tetragonal CdCaK₂Sb₂ (space group P4̄m2)
functional: r2SCAN
remark: without LO-TO splitting
highest Γ-point phonon frequency: 208 cm^-1

Mg2ZnCdHf2O8 (space group Imm2), on the lattice of Mg2ZnCdPt2O8
functional: SevenNet-l3i5 (machine-learned potential)
remark: without LO-TO splitting
highest Γ-point phonon frequency: 690 cm^-1

tetragonal CuPdZr₂ (space group P4/mmm)
functional: PBEsol
remark: without LO-TO splitting
highest Γ-point phonon frequency: 218 cm^-1

MoSi2-type PdZr₂
functional: optB86b-vdW
remark: without LO-TO splitting
highest Γ-point phonon frequency: 228 cm^-1

cubic AlCu₂Hf (space group Fm3̄m), constrained to the TiCu₂Al lattice
functional: PET-OMat-S (machine-learned potential)
remark: without LO-TO splitting
highest Γ-point phonon frequency: 296 cm^-1

tetragonal GaLiSe₂ (space group I4̄2d)
functional: r2SCAN
remark: without LO-TO splitting
highest Γ-point phonon frequency: 340 cm^-1

orthorhombic HgCd₂S₂Te (space group Imm2)
functional: PET-OMAD-S (machine-learned potential)
remark: without LO-TO splitting
highest Γ-point phonon frequency: 261 cm^-1

rhombohedral LaCsS₂ (space group R3̄m), constrained to the CsErS₂ lattice
functional: r2SCAN
remark: without LO-TO splitting
highest Γ-point phonon frequency: 285 cm^-1

tetragonal In₂Hg₂Sr (space group I4/mmm), constrained to the SrHg₂Al₂ lattice
functional: HSE12s
remark: without LO-TO splitting
highest Γ-point phonon frequency: 172 cm^-1

27R-SiC (space group R3m), +3% uniaxial strain along [1-100]
functional: non-SCC DFTB (tight binding)
remark: without LO-TO splitting
highest Γ-point phonon frequency: 793 cm^-1
expt.: unstrained SiC (3-layer polytype, F-43m): highest zone-centre phonon 795 cm⁻¹ (Raman)

tetragonal Zn₂Cu₂Ca (space group I4/mmm)
functional: PET-MAD-S 1.6 (machine-learned potential)
remark: without LO-TO splitting
highest Γ-point phonon frequency: 219 cm^-1

La4Cd3Ga (space group R-3m), on the lattice of La4Zn3Ga
functional: r2SCAN
remark: without LO-TO splitting
highest Γ-point phonon frequency: 138 cm^-1

cubic SnIrV (space group F4̄3m)
functional: PBEsol
remark: without LO-TO splitting
highest Γ-point phonon frequency: 205 cm^-1

trigonal Hf₂ZrSSe₅ (space group P3m1)
functional: r2SCAN+rVV10
remark: without LO-TO splitting
highest Γ-point phonon frequency: 319 cm^-1

In6AsP3Sb2 (space group P1)
functional: PBEsol
remark: without LO-TO splitting
highest Γ-point phonon frequency: 311 cm^-1

monoclinic TaRbSBr₄ (space group C2)
functional: rVV10
remark: without LO-TO splitting
highest Γ-point phonon frequency: 464 cm^-1